1. TiMo (Cmmm, #65): DFT-r2SCAN bulk modulus 184 GPa
2. YVO3 (Pnma, #62): r2SCAN+rVV10 formation energy -3.37 eV/atom
3. L21 ScPt2In: r2SCAN+rVV10 density 13.18 g/cm³, cohesive energy 5.78 eV/atom, states at Fermi level 0.424 per eV per atom
4. Fe3GaSi2 (P6/mmm, #191): PBEsol+DMFT at 600 K with a fixed double counting magnetic ions' share of the states at the poorer edge of the gap by DMFT, taken as 0 if there is no gap or a wide band sets it 0.00 %, mean lasting moment of the Fe atoms by DMFT 1.07 μB
5. Rb2AsCl5 (P2_1/c, #14), (21-1) facet: r2SCAN+rVV10 surface energy 0.23 J/m2
6. Li2Ni3F8 (C2/m, #12): r2SCAN+U (remark: the magnetic order is undecided) magnetic moment 0.46 μB/atom
7. LuSnSbO6 (P312, #149): DFT-r2SCAN magnetic moment 0.00 μB/atom
8. Cu2NiSiO5 (C2/m): r2SCANh formation energy -1.69 eV/atom
9. MgCo4(TeO3)4Br2 (C2/c, #15): r2SCAN+U+rVV10 volume 15.5 Å³/atom
10. CdInAsS (R3m): DFT-r2SCAN bulk modulus 58 GPa
11. HgCd2Te2S (Cmc2_1, #36): G0W0 with spin-orbit coupling calculated band gap 1.14 eV
12. CuPN2 (I-42d): AMSET (on r2SCAN's bands) mobility of electrons in the cell 623.1 cm²/(V s), mobility of holes in the cell 19.3 cm²/(V s)
13. La2ThH6 (I4/mmm, #139): DFT-r2SCAN density 6.53 g/cm³, energy above competing phases 2 meV/atom, cohesive energy 3.79 eV/atom, states at Fermi level 0.25 per eV per atom
14. Y3Ni2Zn9 (Immm, #71): DFT-r2SCAN magnetic moment 0.00 μB/atom
15. SrAg3Si (P4/nmm, #129): DFT-PBEsol calculated band gap 0.00 eV
16. alpha-Sr2Cu(BO3)2: r2SCAN+U formation energy -2.70 eV/atom
17. Zr3Ni3Sb4 (I-43d, #220), no spin: DFT-r2SCAN volume 18.8 Å³/atom [observed: Zr3Ni3Sb4 (I-43d): volume 18.60 Å³/atom (295 K, diffraction)]
18. tetragonal strontium tin oxide: DFT-r2SCAN formation energy -2.48 eV/atom
19. moncheite (platinum ditelluride), double counting: fixed, bands: pbesol, kelvin: 600: PBEsol+DMFT at 600 K with a fixed double counting magnetic ions' share of the states at the poorer edge of the gap by DMFT, taken as 0 if there is no gap or a wide band sets it 0.00 %
20. LaGaTe2 (R-3m, #166), light: 405, lifetime: 1, gap: HSE06, bands: semilocal: a photovoltaic cell's simulation (drift-diffusion, with HSE06's gap and AMSET on r2SCAN's bands) cell efficiency under the laser at 405 nm 6.12 %, open-circuit voltage under the laser at 405 nm 0.30 V, short-circuit current per watt under the laser at 405 nm 327 mA/W, fill factor under the laser at 405 nm 63 %
21. CsCl-type caesium iodide: DFT-r2SCAN shear modulus 7 GPa, Young's modulus 19 GPa [observed: shear modulus 7.3 GPa (CsCl type), Young's modulus 18 GPa]
22. Ba2CuTeO6 (I4/mmm): DFT-HSE06 formation energy -1.85 eV/atom
23. RbKSiO3 (C2/m, #12): diffusion Monte Carlo on cohesion (with LDA's fixed nodes, against r2SCAN) correction by diffusion Monte Carlo to the cohesive energy -0.03 eV per atom
24. Pt7InSi2 (I4/mmm, #139), (112) facet: DFT-r2SCAN surface energy 1.71 J/m2
25. CrP2O7 (P2_1, #4): DFT-HSE06 calculated band gap 2.15 eV
26. La5Sn3 (P6_3/mcm, #193), no spin: DFT-r2SCAN volume 34.7 Å³/atom
27. Cd5TeSe4 (I-4, #82): DFT-r2SCAN shear modulus 15 GPa, Young's modulus 41 GPa
28. KAg2Te2 (I4/mmm): r2SCAN+rVV10 density 5.90 g/cm³, energy above competing phases 31 meV/atom, cohesive energy 2.92 eV/atom, states at Fermi level 0.40 per eV per atom
29. RbSrCl3 (Pm-3m): DFT-r2SCAN shear modulus 11 GPa, Young's modulus 28 GPa
30. inverse spinel diiron nickel tetraoxide (P4_122, #91), (001) facet: r2SCAN+U (remark: may be polar) surface energy 1.65 J/m2
31. Zr6NiBi2 (P-62m, #189), temperature: 300: Boltzmann equation in r2SCAN mean width of the phonons, as a share of their frequency, at 300 K by the Boltzmann equation in r2SCAN 0.60 %, share of the lattice thermal conductivity that is tunnelling between modes at 300 K by the Boltzmann equation in r2SCAN 2.00 %
32. CrNb3S6 (P6_322, #182), (0001) facet: r2SCAN+rVV10 surface energy 0.96 J/m2